PET-OMAD-S (machine-learned potential) run on Ga3P2As in #119, keeping the In3P2As lattice finished: incompressibility = 24 GPa
PW91 run on wurtzite indium(III) phosphide finished: incompressibility = 61 GPa [measured: InP (F-43m): bulk modulus 72.7 GPa]
r2SCAN+rVV10 run on WO3 in P4/nmm finished: incompressibility = 186 GPa [measured: WO3 (P21/c): bulk modulus 27 GPa]
PET-OMat-S (machine-learned potential) run on TaNbRu5Ir in #25 finished: incompressibility = 262 GPa
PET-MAD-S 1.6 (machine-learned potential) run on Sn2GePb in #25 finished: incompressibility = 42 GPa
PET-OMat-S (machine-learned potential) run on Sc4InAlN6 in #12 finished: incompressibility = 192 GPa
PET-OMAD-S (machine-learned potential) run on TaVMoP3 in #174 finished: incompressibility = 197 GPa
DFT-PBE run on Ni2MgGe in #225 finished: incompressibility = 120 GPa
PET-OMAD-S (machine-learned potential) run on Ag4Rh2HgSi in #160 finished: incompressibility = 144 GPa
PET-OMat-S (machine-learned potential) run on ordered PbS0.25Se0.25Te0.5 in #12 finished: incompressibility = 43 GPa
MACE-MPA-0 (machine-learned potential) run on Sc2Ti2S7 in #12 finished: incompressibility = 44 GPa
DFT (LDA) run on CePdSn in #216 finished: incompressibility = 101 GPa
PET-OMat-S (machine-learned potential) run on Ti2CrPt in Fm-3m, on the lattice of Ti2MoPt finished: incompressibility = 142 GPa
DFT-PBE run on PtIn2 in #225 finished: incompressibility = 90 GPa
PET-MAD-S 1.6 (machine-learned potential) run on CsRbFCl in #123 finished: incompressibility = 18 GPa
optB88-vdW run on TaTiN2 in #44 finished: incompressibility = 299 GPa
DFT (LDA) run on rock-salt HfN in Fm-3m finished: incompressibility = 309 GPa [measured: bulk modulus 306 GPa (rock salt)]
MACE-MPA-0 (machine-learned potential) run on cubic perovskite caesium calcium chloride finished: incompressibility = 23 GPa [measured: bulk modulus 25.3 GPa (cubic perovskite, 290 K, high-pressure neutron powder diffraction)]
PET-OMat-S (machine-learned potential) run on Ni in Fm-3m finished: incompressibility = 207 GPa [measured: bulk modulus 180 GPa (fcc, approximate value)]
GFN1-xTB (tight binding) run on ordered Sn0.3Ge0.1Si0.6 in #160 finished: incompressibility = 69 GPa
DFT-PBE run on InAlO3 in #194 finished: incompressibility = 183 GPa
PET-OMAD-S (machine-learned potential) run on NaZn2 in #191 finished: incompressibility = 33 GPa
PET-MAD-S 1.6 (machine-learned potential) run on rock-salt cadmium(II) telluride finished: incompressibility = 50 GPa [measured: bulk modulus 68.7 GPa (6-coordinate, high-pressure phase)]
PET-OMAD-S (machine-learned potential) run on CGeSi14 in #111 finished: incompressibility = 96 GPa